Computed values

orthorhombic Co2PrEr2Ge2 (space group Pbcm, #57) / DFT-PBE / volume per atom: 20 Å³ per atom
rhombohedral Al3LuO6 (space group R3, #146) / DFT-r2SCAN / calculated Eg (direct): 6.108 eV
tetragonal Sn2HfBa3O9 (space group P4/mmm, #123) / HSE06@PBE / calculated Eg (direct): 3.534 eV
rhombohedral Sc2PbB2O7 (space group R32, #155) / mBJ (remark: doubtful) / CBM effective mass: 4.83 mₑ
rhombohedral Fe3Pd (space group R-3m, #166) / EAM (force field) / volume per atom: 13 Å³ per atom [measured: Fe3Pd (Pm-3m): volume = 13.91 Å³/atom (diffraction)]
orthorhombic ordered CsSnBr1.5I1.5 (space group Pmmm, #47) / DFT-PBEsol (remark: doubtful: it includes the strain energy of another functional's geometry) / ΔHf: -1.2 eV per atom
10H-ZnS / DFT-PBEsol / volume per atom: 19 Å³ per atom [measured: volume = 19.76 Å³/atom (10-layer polytype, diffraction)]
orthorhombic TiO2 (space group Pnma, #62) / MS2 (remark: doubtful: it includes the strain energy of another functional's geometry) / ΔE relative to C2/m: 63.43 meV atom⁻¹
VSnS2Se2, sheet, -0.75% uniaxial strain in its plane, at right angles to a shortest lattice vector / DFT-PBE / calculated band gap: 0.0 eV
cubic SnNiCuAg (space group F-43m, #216) / PW91 / volume per atom: 15 Å³ per atom
tetragonal ordered Hg0.25Zn0.75S (space group P-4m2, #115) / CHGNet 0.3.0 (machine-learned potential) / volume per atom: 22 Å³ per atom
hexagonal Mo3W4N7 (space group P-6m2, #187), biaxially strained by +2.4% in the (11-20) plane / DFT-r2SCAN / electronic DOS in a window of about ±0.4 eV centered on the Fermi energy: 0.566 states/eV per atom / energy relative to the unstrained structure: 26.38 meV atom⁻¹ / average in-plane normal stress (+ tensile, − compressive): 16.71 GPa
tetragonal FeMnP (space group P4/nmm, #129) / DFT-PBE / electronic DOS in a window of about ±0.4 eV centered on the Fermi energy: 0.752 states/eV per atom / maximum atom-resolved spin moment: 2.909 μB [measured: FeMnP (Pnma): ordered moment = 2.6 μB (for Mn)]
La2FeAlO6 (space group R-3) / DFT-PBE (remark: not the ground state) / lattice constant a: 5.537 Å / unit-cell parameter c: 13.37 Å / density ρ: 6.410 g/cm3 / mean nearest-neighbour distance: 2.036 Å / shortest bond length from Al to its first coordination sphere: 1.924 Å / maximum first-shell Al–neighbour separation r_max: 1.924 Å
rhombohedral NiCoFe2 (space group R-3m, #166) / PW91 / electronic DOS in a window of about ±0.2 eV centered on the Fermi energy: 1.264 states/eV per atom / mean magnitude of the group velocity on the Fermi surface: 2.426 10⁵ m/s / spin polarization near the Fermi level: -41.13 % / maximum atom-resolved spin moment: 2.381 μB
cubic In4C3N (space group Pm-3m, #221) / PET-OMat-S (machine-learned potential) / Hill shear modulus: 74.93 GPa / aggregate Young's modulus Y (VRH): 190.0 GPa / elastic stiffness c11: 231.4 GPa / elastic stiffness c12: 88.92 GPa / elastic stiffness c44: 77.47 GPa
trigonal ZnAgYP2 (space group P3m1, #156), fixed LaAgZnP2 cell / PET-MAD-S 1.6 (machine-learned potential) / incompressibility: 64 GPa
monoclinic PtTiS4 (space group P2/m, #10) / PBE+D3(BJ) / volume per atom: 18 Å³ per atom
cubic SnS2 (space group Fd-3m, #227), -1.6% uniaxial strain parallel to [111] / DFT-PBEsol / CBM effective mass: 0.38 mₑ
Ba2FeTaO6 (space group Fm-3m) / PET-OMat-S (machine-learned potential) / volume per atom: 14 Å³ per atom
monoclinic PtSnTe4 (space group P2/m, #10), biaxially strained by -1% in the (010) plane / rev-vdW-DF2 (remark: doubtful) / electronic DOS in a window of about ±0.2 eV centered on the Fermi energy: 0.416 states/eV per atom
tetragonal ordered Sc0.5Al0.5N (space group P4/mmm, #123), biaxially strained by +1.6% in the (100) plane / DFT-PBEsol / unit-cell parameter c: 4.379 Å / density ρ: 4.079 g/cm3 / mean nearest-neighbour distance: 2.156 Å / shortest bond length from Sc to its first coordination sphere: 2.156 Å / maximum first-shell Sc–neighbour separation r_max: 2.189 Å / relative change in the (100) interplanar spacing: -0.601 %
K2NiF4-type MnK2F4 / PBEsol+U / maximum atom-resolved spin moment: 4.625 μB [measured: ordered moment = 4.54 μB (K2NiF4 type, single crystal, for Mn, 4.2 K, neutron scattering)]
orthorhombic Ag2Ni (space group Immm, #71), fixed NiCu2 cell / rSCAN / electronic DOS in a window of about ±0.2 eV centered on the Fermi energy: 0.350 states/eV per atom / mean magnitude of the group velocity on the Fermi surface: 7.572 10⁵ m/s